Calculated properties

compound  symmetry  case  theory  remark  result  lab value
Sr2TiRuO6  I4/m  +2.4% biaxial strain in the (001) plane  LDA  -  DOS within ~0.2 eV of EF 0.389 states/eV per atom; DOS spin polarization near EF -27.24 %; largest on-site spin moment 1.129 Bohr magnetons  -
Y2O3  P6/mmm  started as P-62m  GGA-PBE  -  calculated minimum direct band gap 2.205 eV  Y2O3 (Ia-3): band gap 5.6 eV (approximate value)
PtCoGe  F-43m  -  GGA-PBEsol  -  V/N 14.6 Å3/atom  -
MnP-type FeAs  Pnma  -2.4% biaxial strain in the (010) plane  MACE-MPA-0 (machine-learned potential)  -  elastic strain energy 8.387 meV/atom; average in-plane normal stress (+ tensile, − compressive) -4.456 GPa  -
Ba3ZrTi2O9  P4mm  +1% biaxial strain in the (001) plane  GGA-PBEsol  -  V/N 13.4 Å3/atom  -
CSi5  P3m1  -  GGA-PBE  -  DOS within ~0.2 eV of EF 0.098 states/eV per atom; Voigt–Reuss–Hill shear modulus 62.73 GPa; VRH-averaged elastic modulus E 155.2 GPa; stiffness matrix element C11 164.0 GPa; stiffness matrix element C12 51.01 GPa; stiffness matrix element C13 53.70 GPa  -
ordered Mg0.25Zn0.75O  P3m1  -2% biaxial strain in the (0001) plane  PET-OMat-S+D3(BJ) (machine-learned potential)  -  V/N 11.8 Å3/atom  -
bayerite H3AlO3  P21/c  -3% biaxial strain in the (100) plane, other dimensions held  PBE+D3  -  calculated bandgap energy 5.90 eV  -
Zn8S2Se3Te3  Pm  -  PBE0@PBE  -  calculated minimum direct band gap 2.038 eV  -
ordered Ba0.5Sr0.5Mg2As2  P-3m1  -  GGA-PBE  -  V/N 26.5 Å3/atom  -
Al3B5N4As4  Cm  -  PET-MAD-S 1.6 (machine-learned potential)  -  min. optical phonon freq. at Γ (imag. as negative) 37.32 cm^-1  -
ScTaO4  I41md  -  r²SCAN  -  hole conductivity effective mass (directional harmonic mean) 2.144 m₀  -
LaNi2PbSi  I4mm  -  RPBE  -  calculated bandgap energy 0.00 eV  -
YAlN2  P4/mmm  -  GGA-PBE  -  me* 0.07 m₀  -
Cd2MgS3  I-4m2  -  HSE06@PBE  -  calculated bandgap energy 2.71 eV  -
ScSbSe2Te  R3m  -  PET-OMat-S+D3(BJ) (machine-learned potential)  -  V/N 26.0 Å3/atom  -
ordered CuIn0.75Al0.25O2  P2/m  +0.5% uniaxial strain along [001]  r²SCAN  -  largest Cu–ligand distance in the first coordination shell 1.853 Å; average transverse strain -0.198 %  -
SnPtS3Se  P3m1  -1.6% biaxial strain in the (0001) plane  PBE+D3(BJ)  without LO-TO splitting  highest optical phonon frequency at Γ 340 cm^-1  -
PdCo3  Cmmm  -  EAM (force field)  without LO-TO splitting  highest optical phonon frequency at Γ 290 cm^-1  -
TaNb2N3  C2/m  at 5 GPa  LDA  -  DOS within ~0.4 eV of EF 0.384 states/eV per atom  -
TeSe3  P4/mmm  +1.6% uniaxial strain along [001], other dimensions held  PET-OMAD-S (machine-learned potential)  without LO-TO splitting  highest optical phonon frequency at Γ 142 cm^-1  -
In2ScAlO6  R-3  -  GGA-PBEsol  -  V/N 11.2 Å3/atom  -
ordered MoSe1.5Te0.5  P3m1  -  PBE+D3(BJ)  -  V/N 20.8 Å3/atom  -
Pd2GaSb  Pmn21  -  LDA  -  DOS within ~0.2 eV of EF 0.290 states/eV per atom  -
Nb3TiO8  Cmmm  -  LDA  -  DOS within ~0.4 eV of EF 0.524 states/eV per atom  -
HfZr2SiO8  C2/m  -  GGA-PBEsol  -  V/N 11.3 Å3/atom  -
CaB6  Pm-3m  -  LDA  -  bulk modulus B0 156 GPa  bulk modulus 170 GPa (powder, synchrotron XRD in a diamond anvil cell at room temperature)
Ca3Ga8  Immm  +2% biaxial strain in the (001) plane  PET-OMat-S (machine-learned potential)  -  elastic strain energy 4.949 meV/atom; average in-plane normal stress (+ tensile, − compressive) 1.745 GPa  -
cubic BaTiO3  Pm-3m  -2% uniaxial strain along [001]  revPBE  doubtful  hole conductivity effective mass (directional harmonic mean) 1.114 m₀  -
Ti3Ag  Pm-3m  -  GGA-PBEsol  -  bulk modulus B0 126 GPa  -
TiMoRu3Ir3  P4mm  on the lattice of TiMoRu3Ni3  r²SCAN  -  mean nearest-neighbour (NN) spacing 2.610 Å; ⟨d⟩ from the Ir site to its 12 NNs 2.639 Å  -
AgCuO2  C2/m  -  GGA-PBE  doubtful  DOS within ~0.2 eV of EF 0.314 states/eV per atom  -